{"compound": "Ca2BrCl3", "space_group": "Pm", "method": "MS2", "remark": "doubtful: it includes the strain energy of another functional's geometry", "formation enthalpy [eV per atom]": -2.49}
{"compound": "ZrMoTe4", "space_group": "P21/m, no. 11", "method": "PBEsol", "remark": "doubtful: it includes the strain energy of another functional's geometry", "formation enthalpy [eV per atom]": -0.50}
{"compound": "Ti2CSi", "space_group": "Imm2, no. 44", "method": "PET-OMAD-S (machine-learned potential)", "formation enthalpy [eV per atom]": -0.57}
{"compound": "Sc2InN3", "space_group": "P-3m1, no. 164", "method": "rev-vdW-DF2", "remark": "doubtful: it includes the strain energy of another functional's geometry", "formation enthalpy [eV per atom]": -1.33}
{"compound": "ScVSiGe", "space_group": "Pmc21", "method": "PET-OMAD-S (machine-learned potential)", "formation enthalpy [eV per atom]": -0.52}
{"compound": "β-Sb2O3", "measured": "formation enthalpy = -708.7 kJ/mol (298 K, assessed thermochemical value)", "method": "PBEsol+D3(BJ)", "remark": "doubtful: it includes the strain energy of another functional's geometry", "formation enthalpy [eV per atom]": -1.25}
{"compound": "B20 RuSi", "measured": "RuSi (phase not stated): formation enthalpy = -15.9 kcal/mol (298 K)", "method": "PBEsol", "formation enthalpy [eV per atom]": -0.71}
{"compound": "Ge3Sn2SiN8", "space_group": "Pm", "method": "PW91", "remark": "doubtful: it includes the strain energy of another functional's geometry", "formation enthalpy [eV per atom]": -0.05}
{"compound": "Pt3Au", "space_group": "C2/c", "method": "PBEsol", "formation enthalpy [eV per atom]": 0.05}
{"compound": "BiSbSe2Te", "space_group": "R3m, no. 160", "system": "nanosheet, 1-layer slab", "method": "r2SCAN+rVV10", "remark": "doubtful: it includes the strain energy of another functional's geometry", "formation enthalpy [eV per atom]": -0.21}
{"compound": "ordered Ba0.5Sr0.5HfO3", "space_group": "Fm-3m, no. 225", "method": "PBE", "formation enthalpy [eV per atom]": -3.39}
{"compound": "HfPtS2Te2", "space_group": "Pm, no. 6", "system": "nanosheet, 1-layer slab", "method": "rev-vdW-DF2", "formation enthalpy [eV per atom]": -0.68}